Simulation summary

We ran r2SCAN meta-GGA on LaAuIn (space group P-62m) and found that its volume per atom is 25.4 A^3/atom. In the lab, LaAuIn (P-62m) shows a volume of 24.79 Å³/atom (diffraction). When orthorhombic silicon(IV) selenide is calculated with rev-vdW-DF2, the volume per atom is 28.2 A^3/atom. In experiments on it, the volume is 28.28 Å³/atom (diffraction). When trigonal ordered GaSe$_{0.75}$S$_{0.25}$ (space group P3m1, #156) (+1% (0001) biaxial strain) is calculated with SevenNet-0+D3(BJ) (machine-learned potential), the volume per atom is 24.2 A^3/atom. We ran r2SCAN meta-GGA on tetragonal In$_{3}$PSb$_{2}$ (space group I4/mmm, #139) and found that its volume per atom is 25.9 A^3/atom. We ran CHGNet 0.3.0 (machine-learned potential) on MgZnO2 (space group R-3m) (+1% biaxial strain in the (0001) plane) and found that its volume per atom is 10.0 A^3/atom. When hexagonal Na$_{6}$AsBi (space group P$\bar{6}$m2, #187) is calculated with DFT (PBE), the volume per atom is 28.5 A^3/atom. We ran PBE+D4 on bct indium metal and found that its volume per atom is 26.1 A^3/atom. As measured, it has a volume of 25.49 Å³/atom (diffraction). We ran DFT (PBEsol) on rhombohedral ZrTi$_{2}$Nb$_{2}$N$_{5}$ (zirconium titanium niobium nitride) (space group R3m, #160) (-3.6% uniaxial strain parallel to [0001]) and found that its volume per atom is 10.2 A^3/atom. When SnSiO4 (space group F222) (-1% biaxial strain in the (001) plane) is calculated with PBE+D3(BJ), the volume per atom is 17.1 A^3/atom. When rock-salt lead(II) telluride (space group Fm$\bar{3}$m, #225) is calculated with RPBE, the volume per atom is 36.6 A^3/atom. In experiments on it, the volume is 33.36 Å³/atom (120 K, diffraction). We ran SevenNet-l3i5 (machine-learned potential) on tetragonal ordered InP$_{0.5}$As$_{0.5}$ (space group P$\bar{4}$m2, #115) (P = 2 GPa) and found that its volume per atom is 27.1 A^3/atom. We ran PET-MAD-S 1.6 (machine-learned potential) on rhombohedral ordered Ga$_{0.5}$Al$_{0.5}$Sb (space group R3m, #160) (+0.5% (0001) biaxial strain) and found that its volume per atom is 29.5 A^3/atom.